DFT results

- AlGaMgO4 (#160), at 6 GPa: PET-OMat-S (machine-learned potential) V/N 10 Å³/atom
- In4SSe5, nanosheet: DFT-PBEsol (remark: doubtful) average electron effective mass 0.25 m_e
- Pb2SSe (P3m1): DFT-PBE (remark: without LO-TO splitting) maximum zone-center phonon frequency (no LO-TO splitting) 147 1/cm
- SnGeO4 (#14), +0.5% biaxial strain in the (001) plane: vdW-DF2 energy difference ΔE with respect to the unstrained lattice 0.298 meV per atom, mean in-plane stress (negative in compression) 1.065 GPa
- Zn5S4Te (#119): vdW-DF-cx average electron effective mass 0.15 m_e
- PtAs2O6 (#162): DFT-PBE density of states within about 0.2 eV of the Fermi energy 0.365 states/eV per atom
- ZrPtS4 (#10), +2% uniaxial strain along [010], other dimensions held: PBE+D3(BJ) directional harmonic mean hole mass ⟨1/m_h*⟩⁻¹ 0.532 m_e, energy difference ΔE with respect to the unstrained lattice 3.857 meV per atom, longitudinal stress in uniaxial tension (+) or compression (−) 3.207 GPa
- SrPbTiSnO6 (#47): DFT-PBEsol directional harmonic mean hole mass ⟨1/m_h*⟩⁻¹ 0.579 m_e
- MoReS3Se (#156), +3.6% biaxial strain in the (0001) plane: PBE+D3(BJ) maximum site-projected spin moment 0.417 Bohr magnetons, energy difference ΔE with respect to the unstrained lattice 19.57 meV per atom, mean in-plane stress (negative in compression) 4.694 GPa
- MnNiP (#189), +2.4% biaxial strain in the (10-10) plane, other dimensions held: DFT (LDA) density of states within about 0.2 eV of the Fermi energy 0.680 states/eV per atom, degree of spin polarisation around E_F -39.34 %, maximum site-projected spin moment 2.701 Bohr magnetons
- GaAl3O6 (#146), +4.5% uniaxial strain along [0001]: PBE0@PBE calculated band gap E_g 7.0 eV; vs experimental value: GaAl3O6 (alloy, R-3c): band gap 7.88 eV (film, XPS energy-loss onset)
- Th (#225), started as I4/mmm: DFT-r2SCAN (remark: doubtful) energy relative to fcc -12.69 meV per atom
- NiAuIn (#194): PET-OMat-S (machine-learned potential) E_f 0.0 eV/atom
- Ge7Sn (#156): SevenNet-0 (machine-learned potential) V/N 25 Å³/atom
- ScB3P4 (#38), on the lattice of AlB3P4: DFT (LDA) density of states within about 0.4 eV of the Fermi energy 0.192 states/eV per atom
- In5AlN6 (#146), -1.2% biaxial strain in the (0001) plane: GFN1-xTB (tight binding) V/N 16 Å³/atom
- MoReS4, sheet, +0.8% biaxial strain in its plane: DFT-PBE (remark: doubtful: the average over energy may be far from the value at the Fermi level itself, and can even change the other way) density of states within about 0.2 eV of the Fermi energy 0.574 states/eV per atom
- M'-type GdTaO4, +1% biaxial strain in the (001) plane: DFT-PBEsol cell length a 5.207 angstrom, cell parameter along the b axis 5.530 angstrom, c 5.299 angstrom, volumetric mass density 8.821 g/cm³, average nearest-neighbor distance 1.989 angstrom, minimum first-shell coordination distance d_min of O 1.881 angstrom; vs experimental value: GdTaO4 (P2/c): a = 5.17 Å (on the paper's own axes)
- Cu2CdTiSe4 (#121): DFT-PBEsol average electron effective mass 0.81 m_e
- VTi2ZrN4 (#10): PET-OMat-S (machine-learned potential) V/N 10 Å³/atom
- Li3In (#221): DFT-PBE density of states within about 0.2 eV of the Fermi energy 0.439 states/eV per atom, mean magnitude of the group velocity on the Fermi surface 8.147 10⁵ m/s
- SrZrO2Br2 (#99): PBE+D3(BJ) E_f -2.7 eV/atom
- BaMgGe (F-43m): vdW-DF-cx B_0 34 GPa
- PbPdF4 (I4/mcm): r2SCAN0 calculated band gap E_g 4.2 eV
- spinel CdIn2Se4 (#227), +2.4% uniaxial strain along [111]: DFT-PBE cell length a 11.62 angstrom, volumetric mass density 5.570 g/cm³, average nearest-neighbor distance 2.733 angstrom, minimum first-shell coordination distance d_min of In 2.790 angstrom, longest In bond length in the first coordination shell 2.801 angstrom, average strain perpendicular to the loading direction -0.604 %; vs experimental value: unstrained CdIn2Se4 (P-42m): density 5.54 g/cm³ (direct experimental density, not x-ray)
- Ta2TiC3 (#164): PW91 density of states within about 0.2 eV of the Fermi energy 0.314 states/eV per atom
- WMoN2 (Pmm2): LAK density of states within about 0.2 eV of the Fermi energy 0.502 states/eV per atom, mean magnitude of the group velocity on the Fermi surface 5.766 10⁵ m/s
- LiAgSe (#129), +2% biaxial strain in the (001) plane: PBE+D3(BJ) calculated direct band gap 0.954 eV
- Ba2ZnReO6 (#225): DFT-r2SCAN magnetic moment per atom 0.1 μ_B/atom; vs experimental value: saturation moment per atom 0.024 μB (powder, 2 K, SQUID magnetometry)
- PbCaZr2O6 (P4/mmm): SevenNet-l3i5 (machine-learned potential) E_f -2.7 eV/atom
- GeSiBi2Cl2 (Pmm2): PBE+D3(BJ) (remark: doubtful) density of states within about 0.2 eV of the Fermi energy 0.349 states/eV per atom
- Hf3TiN4 (#12), -1.5% biaxial strain in the (010) plane: DFT-PBE cell length a 10.34 angstrom, cell parameter along the b axis 3.209 angstrom, c 5.423 angstrom, volumetric mass density 11.98 g/cm³, average nearest-neighbor distance 2.191 angstrom, minimum first-shell coordination distance d_min of Hf 2.186 angstrom